Simulation summary

According to MACE-MPA-0 (machine-learned potential), Ta8Co3C in P422, #89 has an enthalpy of formation of -0.2 eV atom⁻¹.
At the LDA level, Mg2PN3 in Cmc2_1, #36 shows an enthalpy of formation of -1.2 eV atom⁻¹.
At the rVV10 level, ordered TiTe2.5S0.5 in Pm, #6 shows an enthalpy of formation of -0.5 eV atom⁻¹.
According to vdW-DF3-opt1, ZrSn2S2Se4 in C2/m, #12 has an enthalpy of formation of -0.7 eV atom⁻¹.
According to HSE06, Lu2PdAg in P4/mmm, #123 has an enthalpy of formation of -0.7 eV atom⁻¹.
According to r2SCAN, Mg2BiAsO6 in Cmcm, #63 has an enthalpy of formation of -2.1 eV atom⁻¹.
According to HSE06, CdMg2OTe2 in C222 has an enthalpy of formation of -1.0 eV atom⁻¹.
According to MACE-MPA-0 (machine-learned potential), Sc6TaO12 in R-3 has an enthalpy of formation of -3.5 eV atom⁻¹.
At the SCAN level, NbPt2 in Immm shows an enthalpy of formation of -0.9 eV atom⁻¹.
At the MACE-MPA-0 (machine-learned potential) level, BaB2GeO6 in R-3, #148 shows an enthalpy of formation of -2.5 eV atom⁻¹.
According to PBEsol, ScSi2TaO8 in I-4, #82 has an enthalpy of formation of -3.0 eV atom⁻¹.
At the HSE06 level, YZrB4 in P6/mmm, #191 (remark: doubtful: it includes the strain energy of another functional's geometry) shows an enthalpy of formation of -0.9 eV atom⁻¹.
At the r2SCAN level, ordered Hf0.5Ti0.5S3 in Pm, #6 (remark: doubtful: it includes the strain energy of another functional's geometry) shows an enthalpy of formation of -1.3 eV atom⁻¹.
According to r2SCAN+rVV10, BaRuTe in P-6m2, #187 (remark: doubtful: it includes the strain energy of another functional's geometry) has an enthalpy of formation of -0.5 eV atom⁻¹.
According to r2SCAN, ZnAgGaTe3 in Cm has an enthalpy of formation of -0.4 eV atom⁻¹.
At the LDA level, ordered Sc0.5Ga0.5BN2 in Cmmm, #65 shows an enthalpy of formation of 0.0 eV atom⁻¹.
According to r2SCAN, Ba2SrNBi in P4/mmm, #123 has an enthalpy of formation of -1.0 eV atom⁻¹.
According to LDA, ZnGeTe2 in P3m1, #156 has an enthalpy of formation of -0.2 eV atom⁻¹.
At the PET-OMAD-S+D3(BJ) (machine-learned potential) level, In4GaAlN6 in P3m1 shows an enthalpy of formation of -0.3 eV atom⁻¹.
According to r2SCAN+rVV10, BaNi3 in R-3m has an enthalpy of formation of 0.0 eV atom⁻¹.
According to PET-OMat-S (machine-learned potential), Ta4CN in C2/m, #12 has an enthalpy of formation of -0.8 eV atom⁻¹.
At the r2SCAN level, KTaO3 in Cmmm shows an enthalpy of formation of -2.9 eV atom⁻¹. As measured, KTaO3 (perovskite, Pm-3m) has a formation enthalpy of -1408 kJ/mol (powder, calorimetry).
According to PET-OMAD-S (machine-learned potential), Lu2ZnSb in Amm2, #38 has an enthalpy of formation of -0.6 eV atom⁻¹.
At the AM05 level, YZrAl4 in F-43m, #216 shows an enthalpy of formation of -0.5 eV atom⁻¹.
At the HSE06 level, ordered Cd0.5Hg0.5InF5 in P-1, #2 (remark: doubtful: it includes the strain energy of another functional's geometry) shows an enthalpy of formation of -2.3 eV atom⁻¹.
According to r2SCAN, Ir2PdGa3 in P4/mmm, #123 has an enthalpy of formation of -0.5 eV atom⁻¹.
At the HSE06 level, ordered CuS0.5Te0.5 in P-4m2, #115 shows an enthalpy of formation of -0.1 eV atom⁻¹.
According to LAK, CuSnAsTe in R3m (remark: doubtful: it includes the strain energy of another functional's geometry) has an enthalpy of formation of -0.1 eV atom⁻¹.
At the RPA@r2SCAN level, KAgF2 in R-3m, #166 shows an enthalpy of formation of -1.9 eV atom⁻¹.
According to LDA, V6PtMg in Pm-3, #200 has an enthalpy of formation of -0.1 eV atom⁻¹.
According to PBEsol, Pb2AlTaO6 in Fm-3m, #225 has an enthalpy of formation of -2.3 eV atom⁻¹.
At the MS-B86bl level, ordered K3CuI0.5Br1.5 in C2, #5 (remark: doubtful: it includes the strain energy of another functional's geometry) shows an enthalpy of formation of -0.9 eV atom⁻¹.